Simulation summary

HSE06 gives PdHo2SrO5 (P4/mbm) (remark: 4f levels left out) a calculated direct band gap of 4.17 eV and a calculated SOC-corrected band gap of 3.99 eV.

the Boltzmann equation for a metal (on r2SCAN's electron-phonon coupling, with PBEsol's spin-orbit correction) gives Al4HfC4 (P-3m1) a r2SCAN electron mean free path at room temperature, including any spin-orbit correction of 6.3 nm, a phonon contribution to the electrical resistivity at room temperature of 111.52 micro-ohm cm, a ρ(300 K) for 8 nm × 8 nm wire (r2SCAN, SOC-corrected where applicable) of 111.5 micro-ohm cm, an electron transport relaxation time τtr at room temperature (Drude model, r2SCAN, incl. any SOC correction) of 14.7 fs, a ratio of worst-direction to best-direction resistivity in r2SCAN, after any SOC correction of 25.88 and a minimum over directions of the phonon-limited resistivity ρ at room temperature (r2SCAN, with SOC correction if any) of 75.78 micro-ohm cm.

r²SCAN gives Ni7Si (Fm-3m) a formation energy of -0.20 eV per atom.

r²SCAN gives Cu8Si(411) (I4/mmm) a specific surface energy of 1.62 J m-2.

r2SCAN+rVV10 predicts that BiSrO2Cl (Cmcm) has a formation energy of -2.30 eV per atom.

r²SCAN gives AlB2-type CrB2 an incompressibility of 227 GPa. Experiment gives it a bulk modulus of 240.2 GPa (single crystal, 300 K, rectangular parallelepiped resonance).

r2SCAN, with independent particles predicts that ZnCuLa (Imma) has an imaginary part of the film's refractive index at 365 nm of 2.69 and a refractive index n of the film at 365 nm of 1.66.

HSE06 predicts that Ba5O(AsO4)3 (P63/m) has a calculated direct band gap of 3.38 eV.

HSE06 with spin-orbit coupling gives Bi2GeTe4 (R-3m) an Eg (HSE06+SOC) of 0.12 eV and an E_inv (HSE06, negative for inverted bands) of 0.12 eV.

r²SCAN gives LiBa2Ag3Bi4 (P-4m2) a modulus of elasticity in shear of 19 GPa and an E-modulus of 50 GPa.

r²SCAN predicts that TiHf2N (Immm) has an incompressibility of 166 GPa.

HSE06 predicts that Ag2PbF8 (C2/m) has a calculated energy band gap of 2.20 eV.